compound & symmetry & case & theory & result & measured \\
\hline
BaB2Se6 & Cmce & - & DD-RSH-CAM with spin-orbit coupling & computed band gap 3.20 eV & - \\
cubic perovskite RbHgF3 & Pm-3m & - & DFT-r2SCAN & net magnetic moment 0.00 μB/atom & - \\
HfNbOs2 & Fm-3m & (111) face & DFT-r2SCAN & surface energy 2.55 J/m2 & - \\
Lu2HfO5 & P-1 & - & DFT-r2SCAN & net magnetic moment 0.00 μB/atom & - \\
Cu2ZnMn3O8 & R-3m & - & r2SCAN+rVV10 & volume 10.0 Å³/atom & - \\
dilanthanum triselenide & Pnma & - & DFT-HSE06 & volume 28.1 Å³/atom & - \\
ordered K0.5Na0.5AuS2 & P4/mnc & - & DFT-r2SCAN & net magnetic moment 0.00 μB/atom & - \\
Ni3Sb2S2 & R-3m & - & r2SCAN+rVV10 & volume 16.5 Å³/atom & - \\
hafnium(IV) selenite & P21/c & - & DFT-PBE & formation energy -1.68 eV/atom & - \\
Zr4VSb3 & Cmcm & - & DFT-PBE & largest atomic moment 1.95 μB; magnetisation 0.00 T; size of the spin polarisation at Fermi level 0.0 %; lead of parallel spins over the best other order -31 meV per magnetic atom & - \\
Mg2U2N5 & Cmmm & - & DFT-PBE & volume 15.4 Å³/atom & - \\
Ca2CrSbO6 & P-31c & double counting: following, kelvin: 600 & PBEsol+DMFT at 600 K & magnetic ions' share of the states at the poorer edge of the gap by DMFT, taken as 0 if there is no gap or a wide band sets it 83 %; mean lasting moment of the Cr atoms by DMFT 3.0 μB & - \\
Ni2ZnAl & Fm-3m & - & DFT-r2SCAN & volume 11.7 Å³/atom & - \\
VOsB8 & P21212 & - & DFT-PBE & formation energy -0.20 eV/atom & - \\
CaY2Se4 & P2/m & - & DD-r2SCANH with spin-orbit coupling & computed band gap 2.29 eV & - \\
La5Re2N9 & I4/mmm & - & DFT-r2SCAN & volume 14.8 Å³/atom & - \\
NaPS3 & P21 & - & GW (G₀W₀@r2SCAN) & computed band gap 4.63 eV & - \\
RbTaS3 & P63mc & - & DFT-r2SCAN & volume 26.9 Å³/atom & - \\
Na6CaSe4 & P63mc & - & r2SCAN+rVV10 & net magnetic moment 0.00 μB/atom & - \\
ScFe6Al6 & Immm & - & DFT-r2SCAN & magnetisation 0.76 T; size of the spin polarisation at Fermi level 1 % & - \\
LiMg2AgC6 & Cm & - & DFT-r2SCAN & density 2.52 g/cm³; energy above competing phases 433 meV/atom; cohesive energy 5.00 eV/atom & - \\
FeCoRuSi & F-43m & - & DFT-PBE & net magnetic moment 1.17 μB/atom & saturation moment per atom = 1.2 μB (5 K, isothermal magnetisation) \\
ZrRh2Be & Fm-3m & - & DFT-r2SCAN & net magnetic moment 0.00 μB/atom & - \\
Rb3Mn3O2F8 & Amm2 & - & r2SCAN+U & density 4.30 g/cm³; energy above competing phases 101 meV/atom & - \\
Cs3CoFeO5 & Cmc21 & - & r2SCAN+U & volume 21.4 Å³/atom & - \\
Na3SnF5 & P2/m & - & DFT-r2SCAN & formation energy -2.60 eV/atom & - \\
SrThTa2O8 & P2 & - & DFT-r2SCAN & formation energy -3.47 eV/atom & - \\
Y2Sc3O7 & C2/m & - & DFT-PBE & density 4.88 g/cm³; cohesive energy 6.98 eV/atom; states at Fermi level 0.11 per eV per atom & - \\
HeNiF3 & Fm-3m & - & r2SCAN+U & computed band gap 0.47 eV & - \\
boron orthophosphate & C2221 & - & PBE0 & computed band gap 9.69 eV & - \\
strontium selenogallate & I-4 & - & DFT-HSE06 & computed least direct gap 3.13 eV & - \\
ScSbO4 & Cmmm & - & DFT-r2SCAN & volume 11.9 Å³/atom & - \\